Simulation summary

We ran GGA-PBEsol on In2AlP2As (I-4m2, tetragonal) and found that its calculated minimum vertical band gap is 0.854 eV. We ran DSH on ordered Sn0.5Ge0.5O2 (I-4m2, tetragonal) (P = 10 GPa) and found that its calculated minimum vertical band gap is 5.727 eV. We ran r²SCAN on ordered Al2Se1.5S0.5Te (C2, monoclinic) and found that its calculated minimum vertical band gap is 1.410 eV. When ordered Cd0.5Mg0.5Se0.25S0.75 (C2, monoclinic) is calculated with HSE, the calculated minimum vertical band gap is 2.987 eV. When LiIO3 (P63) is calculated with RS-DDH, the calculated minimum vertical band gap is 6.162 eV. We ran GW (G0W0 from r2SCAN) on BeCd2Te3 (P3m1) and found that its calculated minimum vertical band gap is 2.087 eV. We ran HSE on B4PAsSb2 (R3m) (-1% uniaxial strain along [11-20]) and found that its calculated minimum vertical band gap is 2.022 eV, its E_strain is 1.294 meV per atom and its applied uniaxial stress (σ > 0 for tension) is -2.766 GPa. When InGaAlSb3 (Cc, monoclinic) is calculated with HISS, the calculated minimum vertical band gap is 1.500 eV. We ran DD-PBE0 on zinc-blende cadmium sulphide (F-43m, cubic) and found that its calculated minimum vertical band gap is 2.107 eV. When CdS (F-43m) is measured, the band gap is 2.4 eV (zincblende, 300 K, direct). When RbB3S5 (P1, triclinic) is calculated with HISS+SOC, the calculated minimum vertical band gap is 4.064 eV. When silver aluminium sulfide (C2/c, monoclinic) is calculated with HSE (remark: doubtful: it relaxed to a cell whose proportions differ from the given one's by over 8%), the calculated minimum vertical band gap is 3.425 eV. When AgAlS2 (I-42d) is measured, the band gap is 3.13 eV (single crystal, room-temperature gap). We ran HSE06+D3(BJ) on ordered WS1.2Se0.8 (Cm, monoclinic) and found that its calculated minimum vertical band gap is 2.190 eV and its hole eff. mass (directional harmonic avg.) is 0.670 m_e. When Ga3Al2BN6 (P3m1) is calculated with LDA, the calculated minimum vertical band gap is 2.641 eV. We ran HSE on Lu2HfO5 (C2/c) and found that its calculated minimum vertical band gap is 6.272 eV. When Be2PN3 (Cmc21, orthorhombic) is calculated with GW (G0W0 from r2SCAN), the calculated minimum vertical band gap is 7.062 eV. When ordered Cd0.25Hg0.5Zn0.25S (Cm, monoclinic) (-1% [100] uniaxial strain) is calculated with evGW@r2SCAN, the calculated minimum vertical band gap is 1.390 eV.